Computed values

Compound	Symmetry	Case	Theory	Remark	Result	measured
Cd5S4Se	R3m, no. 160	neutral missing S atom (VS) (site 1 of 4), 30-atom simulation cell, with respect to the elemental phases	PBE+D3	doubtful: it includes the strain energy of another functional's geometry	energy of formation 3.04 eV	-
CsRbSnClI5	Imm2, no. 44	-	r²SCANh	-	calculated band gap 1.01 eV	-
GeSiO4(100) surface	Pmn21, no. 31	8.4-Å-thick slab	DFT-PBEsol	-	IP 6.89 eV	-
B1 PbSe(001) surface	-	18.3-Å-thick slab	PW91	-	calculated lowest direct band-gap energy E_dir 0.840 eV	bulk PbSe (rocksalt, Fm-3m): smallest direct gap 0.29 eV (300 K, direct)
Hg4Te3Se	P-43m, no. 215	-	DFT (LDA)	-	formation energy per atom -0.15 eV atom⁻¹	-
O3-NaRhO2	R-3m	neutral H interstitial, 28-atom cell	DFT-PBEsol	-	maximum host-atom displacement Δr_max 0.449 Å	-
simple cubic Ge	-	-	GFN1-xTB (tight binding)	-	DOS within ~0.4 eV of EF 0.484 states/eV per atom	-
ScAlN2	Pna21	-	DFT-PBEsol	-	calculated band gap 2.49 eV	-
Ga2AsP	Cm	(010) surface, 11.7 Å film	MACE-MPA-0+D3(BJ) (machine-learned potential)	-	surface energy σ 0.85 J/m2	-
TaWS3Se	P3m1, no. 156	Nb-for-Ta substitution (NbTa), dopant: Nb, 11.1%	PBE+D3(BJ)	-	unit-cell edge length a 3.256 Å; unit cell dimension c 12.24 Å	-
B20 RuGe(001) surface	P213, no. 198	9.7-Å-thick slab	DFT-PBEsol	-	surface energy σ 1.92 J/m2	-
monoclinic Ga2Se3(010) surface	-	12.0-Å-thick slab	HSE06@PBE	-	IP 6.01 eV	-
Ba2N	R-3m	(11-20) surface, 9.8 Å film	DFT-PBEsol	-	DOS within ~0.2 eV of EF 0.448 states/eV per atom	-
Hg3SeTe2(11-20) surface	P3m1, no. 156	6.8-Å-thick slab	DFT (LDA)	-	IP 5.17 eV	-
M'-YTaO4(010) surface	P2/c, no. 13	5.4-Å-thick slab	AM05	doubtful: it includes the strain energy of another functional's geometry	surface energy σ 0.64 J/m2	-
FeB-type HfSi	Pnma, no. 62	neutral missing Si atom (VSi), 32 atoms per supercell	DFT-r2SCAN	-	mean outward displacement of first-shell atoms from the defect site -0.021 Å; maximum host-atom displacement Δr_max 0.102 Å	-
CdS	P-3m1, no. 164	-	HSE06@PBE	-	calculated largest Eg near the Fermi energy 1.499 eV; calculated energy gap between occupied and unoccupied states 1.499 eV	CdS (wurtzite, zincblende): band gap 2.42 eV (300 K, direct)
YRu2Si2	I4/mmm, no. 139	-	DFT-r2SCAN	-	atomic volume 16.6 Å3/atom	-
SnO2	P-3m1, no. 164	-	PBE+rVV10L	doubtful: it includes the strain energy of another functional's geometry	formation energy per atom -1.61 eV atom⁻¹	SnO2 (rutile, P42/mnm): formation enthalpy -138.8 kcal/mol
Ba3Al3SiGe2	R32, no. 155	-	DFT-PBE	-	unit-cell edge length a 7.567 Å; unit cell dimension c 15.54 Å; crystallographic density Dx 4.307 g cm⁻³; mean distance to the closest neighbouring atom 2.873 Å; shortest interatomic distance d_min 2.491 Å	-
HfMoC	P31m, no. 157	B-for-C substitution (BC) (site 1 of 2), 1 in every 9 substituted	DFT-PBE	-	DOS within ~0.4 eV of EF 0.541 states/eV per atom	-
HfZrO4(010) surface	Pmmn, no. 59	5.3-Å-thick slab	DFT-PBE	-	IP 4.34 eV	-
SbBN2	P-3m1, no. 164	O-for-N substitution (ON) (next to 3 Sb), 1 in every 16 substituted	r²SCAN+rVV10	doubtful	net spin magnetic moment per cell 0.440 μB; largest on-site spin moment 0.078 μB	-
InAlO3(11-20) surface	R3m, no. 160	9.7-Å-thick slab	HSE06@PBE	-	electron affinity (EA) 3.98 eV	-
AlB2P2Sb(11-20) surface	P3m1, no. 156	5.4-Å-thick slab	rSCAN	-	electron work function 5.02 eV	-
In4N3Sb	Pmm2	-	PBEsol+D3(BJ)	doubtful	DOS within ~0.4 eV of EF 0.166 states/eV per atom	-
BeCo2Si(110) surface	Fm-3m, no. 225	5.6-Å-thick slab	DFT-PBEsol	-	surface energy σ 2.69 J/m2	-
B1 AgCl(001) surface	-	11.1-Å-thick slab	DFT (LDA)	-	electron affinity (EA) 5.00 eV	AgCl (Fm-3m): electron affinity 3 eV
Al3GaAs4	P-43m	-	PBEsol+D3(BJ)	-	calculated band gap 1.19 eV	Ga0.25Al0.75As (alloy, F-43m): band gap 2.0 eV (300 K, indirect, Schottky barrier photoresponse)
SiO2(010) surface	Pna21, no. 33	10.7-Å-thick slab	DFT-r2SCAN	-	calculated lowest direct band-gap energy E_dir 4.479 eV	bulk SiO2 (P42/mnm): optical gap 8.75 eV (single crystal, 290 K, optical absorption threshold)
tetragonal AgGaS2(110) surface	-	10.2-Å-thick slab	PBE0@PBE	-	calculated band gap 3.40 eV	bulk AgGaS2 (I-42d): band gap 2.65 eV
TaMoC2	P-6m2, no. 187	Nb-for-Ta substitution (NbTa), dopant: Nb, 25%	DFT-r2SCAN	-	DOS within ~0.4 eV of EF 0.500 states/eV per atom	-